DFT results

BiSbSSeTe (Pm, #6) was studied in HSE06+D3, where its mean atomic volume equals 29 Å³/atom.
VNi₇ (Amm2, #38) was studied in HSE03, where its mean atomic volume equals 11 Å³/atom.
Measurements on LaAs2 (Cc) find a volume of 24.90 Å³/atom (295 K, diffraction). LaAs₂ (P2₁/c, #14) was studied in LDA, where its mean atomic volume equals 24 Å³/atom.
Within GGA-PBEsol, RuRhCrFeP₄ (Pm, #6) is found to have a mean atomic volume of 12 Å³/atom.
Within GGA-PBEsol, CeSb (Fm-3m) is found to have a mean atomic volume of 31 Å³/atom.
Mg4AlGa3Te4Se6 (Cm) was studied in PET-OMAD-S+D3(BJ) (machine-learned potential), where its mean atomic volume equals 24 Å³/atom.
Ba₃WO₆ (R3̄, #148) was studied in r²SCAN, where its mean atomic volume equals 19 Å³/atom.
In experiments on YCrO4 (I41/amd), the volume is 13.17 Å³/atom (diffraction). zircon-type YCrO₄ was studied in PET-OMat-S (machine-learned potential), where its mean atomic volume equals 14 Å³/atom.
Nb₆MoRu (I4/mmm, #139) was studied in r²SCAN, where its mean atomic volume equals 17 Å³/atom.
Al₄NAsBiSb (Pm, #6) was studied in PET-OMAD-S (machine-learned potential), where its mean atomic volume equals 24 Å³/atom.
Fe2PtNi4 (Cm) was studied in GGA-PBEsol, where its mean atomic volume equals 11 Å³/atom.
InNiBi (F4̄3m, #216) was studied in r²SCAN, where its mean atomic volume equals 22 Å³/atom.
ordered CaS₀.₈Se₀.₂ (C2/m, #12) was studied in GGA-PBEsol, where its mean atomic volume equals 23 Å³/atom.
Within SevenNet-0+D3(BJ) (machine-learned potential), InGa₂Al₂P₃Sb₂ (C2, #5) is found to have a mean atomic volume of 24 Å³/atom.
Within GGA-PBEsol, MgZnSiO4 (P2/m) is found to have a mean atomic volume of 9 Å³/atom.
Ta₃Mo₃C₄ (P4mm, #99) was studied in r²SCAN, where its mean atomic volume equals 12 Å³/atom.
NiPtCu₆ (P4/mmm, #123) was studied in r²SCAN, where its mean atomic volume equals 12 Å³/atom.
LaYCu2O4 (P-3m1) was studied in HSE, where its mean atomic volume equals 17 Å³/atom.
HfZrS2Se2 (P21/m) was studied in rVV10, where its mean atomic volume equals 25 Å³/atom.
Mg₃SiGe (Pmc2₁, #26) was studied in TM, where its mean atomic volume equals 19 Å³/atom.
Within r²SCAN, Ag2AuIn (Fm-3m) is found to have a mean atomic volume of 18 Å³/atom.
Within r²SCAN, CaMgAg₅ (I4̄m2, #119) is found to have a mean atomic volume of 20 Å³/atom.
AuRhGeS₄ (Imma, #74) was studied in r²SCAN, where its mean atomic volume equals 19 Å³/atom.
Within r²SCAN, KReCl₅F (I4mm, #107) is found to have a mean atomic volume of 37 Å³/atom.